Simulation summary

formula, symmetry, case, functional, remark, result, measured
H2PbRu2As2O10, C2/m, -, PET-OMat-S (machine-learned potential), not the ground state, G_Hill 35.90 GPa; Hill-averaged Young's modulus 94.57 GPa; Voigt-Reuss-Hill Poisson ratio ν_VRH 0.317; longitudinal sound velocity v_l (polycrystalline) 4.822 km s⁻¹; transverse acoustic velocity v_T in polycrystalline form 2.495 km s⁻¹; Debye temperature from elastic constants 361.1 K, -
AuPdSn2, P-3m1, -, PET-MAD-S 1.6 (machine-learned potential), -, heat of formation -0.31 eV atom⁻¹, -
HfWFe2, Pmmm, on the lattice of HfWRu2, DFT-PBEsol, -, net magnetic moment μ 0.55 Bohr magnetons per atom, -
Ni, -, at 6 GPa, DFT-PBE, -, density of states within about 0.2 eV of the Fermi energy 1.642 states/eV per atom; average Fermi velocity 2.829 10⁵ m/s; spin polarization near the Fermi level -79.23 %; largest single-site spin moment (m_max) 0.620 μB; ħω_p (directional average) 7.091 eV; direction-averaged ρλ 4.084 10⁻¹⁶ Ω m², "Ni (Fm-3m): product of resistivity and mean free path = 18.3 10⁻¹⁶ Ω m² (film, 295 K, by Fuchs' model, Fuchs-Sondheimer fit of resistivity against thickness); Ni (Fm-3m) at ambient pressure: plasma energy = 4.9 eV; Ni (fcc, Fm-3m) at ambient pressure: ordered moment = 0.6 μB (for Ni, 0 K, neutron diffraction)"
YTeI, -, "2D sheet, on the lattice of BiTeI", DFT-PBEsol, -, calculated bandgap 1.98 eV, -
HfZrC2, Imma, -, LAK, -, calculated bandgap 0.00 eV, -
HfMoN2, P-3m1, -, DFT-r2SCAN, doubtful, density of states within about 0.2 eV of the Fermi energy 0.418 states/eV per atom, -
Sc3InGaN5, R3m, -, DFT-PBE, -, calculated bandgap 1.13 eV, -